Calculated properties

formula	space group	case	experiment	method	remark	result
Cr2CoGa	Fm-3m	-	-	PET-OMat-S (machine-learned potential)	-	volume 13 Å³ per atom
TiMg2SiO6	R3	-	-	r2SCAN+rVV10	-	calculated smallest direct gap 3.923 eV
NbCrN2	R-3m	-	-	LDA (VWN)	-	net magnetic moment 0.4 μB per atom
GaIn2As3	Imm2	fixed In2GaP3 cell	-	DFT-r2SCAN	-	calculated smallest direct gap 0.866 eV
W2TeSe3	-	isolated sheet	-	DFT-PBE	doubtful	electron affinity 3.7 eV
Zn3ScC2	P6/mmm	fixed LaZn3C2 cell	-	revPBE	doubtful	density of states within about 0.2 eV of the Fermi level 0.436 states/eV per atom
wurtzite lanthanum nitride	-	-	LaN (Fm-3m): volume 18.50 Å³/atom (diffraction)	DFT-r2SCAN	-	volume 22 Å³ per atom
B2NAs	Cmm2	-	-	GFN1-xTB (tight binding)	-	volume 13 Å³ per atom
LiNa5S6	Amm2	1 GPa	-	DFT-PBE	-	lattice constant a 5.298 Å; lattice constant b 12.94 Å; lattice constant c 7.430 Å; density 2.048 g/cm³; mean distance to the nearest neighbour 2.479 Å; shortest distance from Na to its first shell of neighbours 2.839 Å
rhombohedral KNbO3	R3m	-	-	DFT-PBE	-	calculated band gap 2.2 eV
cubic STO	Pm-3m	-	electron mass 1.5 mₑ (a cyclotron mass, at a low temperature, by quantum oscillations, on electron-doped single crystals)	DFT-PBEsol	-	mean electron effective mass 0.55 electron masses
ReMo3S8	P-6m2	-	-	rev-vdW-DF2	-	density of states within about 0.4 eV of the Fermi level 0.256 states/eV per atom
NbHfCaRbO6	F-43m	fixed KCaHfNbO6 cell	-	DFT (LDA)	-	mean electron effective mass 0.46 electron masses
Hf3Al4C6	R-3m	-	-	vdW-DF-C09	-	density of states within about 0.4 eV of the Fermi level 0.138 states/eV per atom
GaNaTe2	I4/mcm	-	-	PET-OMat-S (machine-learned potential)	-	volume 30 Å³ per atom
Si5GeN8	Cc	[001], [010] shear strain component = +2.25%	-	HSE06@PBE	-	calculated smallest direct gap 5.703 eV
tetragonal Ba122	-	-	volume 20.43 Å³/atom (293 K, diffraction)	PET-OMat-S (machine-learned potential)	-	volume 20 Å³ per atom
Hf3Mg2O8	P6_3mc	-	-	RPBE	-	mean electron effective mass 1.57 electron masses
TiZrSr2O6	P4/mmm	ordered, space group P4/mmm, 33% unlike pairs	-	revPBE	doubtful: it includes the strain energy of another functional's geometry	energy relative to the Fm-3m order 16.98 meV/atom
SnSSe	C2/m	uniaxial strain ε = +1% along [010]	-	GW (G₀W₀@PBE)	-	calculated smallest direct gap 1.491 eV
Hf7Sr	Pmm2	-	-	DFT-PBEsol	-	calculated band gap 0.0 eV
CuSr2SbO6	Fm-3m	uniaxial strain ε = +2% along [001]	-	DFT-PBEsol	-	density 6.174 g/cm³; mean distance to the nearest neighbour 2.106 Å; shortest distance from Cu to its first shell of neighbours 1.922 Å; longest distance from Cu to its first shell of neighbours 2.045 Å; mean transverse strain -0.786 %
BaSrTi2O6 (BST50)	Fm-3m	uniaxial strain ε = -1.5% along [111]	-	DFT-PBEsol	-	mean electron effective mass 0.54 electron masses
rocksalt magnesium oxide	-	-	highest zone-centre phonon 396 cm⁻¹ (rocksalt, single crystal, 300 K, infrared spectroscopic ellipsometry)	DFT-PBEsol	without LO-TO splitting	highest zone-center phonon frequency 388 cm⁻¹
WMo3S6Se2	Cm	-	-	TASK	-	hole mass (harmonic mean over directions) 0.714 m_e
NiPdIrFe	Pmmm	-	-	DFT-PBE	-	net magnetic moment 1.2 μB per atom
LaYSc2O6	Pm	at 1.5 GPa	-	WC	doubtful	hole mass (harmonic mean over directions) 2.250 m_e
C5Si7	P3m1	-	-	GFN1-xTB (tight binding)	-	calculated band gap 0.0 eV
BaCa2PbO	P4/mmm	-	-	MACE-MPA-0 (machine-learned potential)	-	formation energy -1.5 eV per atom
WHfO5	I4mm	fixed TiWO5 cell	-	revPBE	-	calculated band gap 1.6 eV
TaAs	P63mc	-	-	DFT-PBEsol	-	density 11.77 g/cm³; mean distance to the nearest neighbour 2.596 Å; lattice constant a 2.994 Å; lattice constant c 9.295 Å; mean distance from the As site to its 4 nearest neighbours 2.661 Å
perovskite potassium nickel trifluoride	-	-	-	DFT (LDA)	-	volume 12 Å³ per atom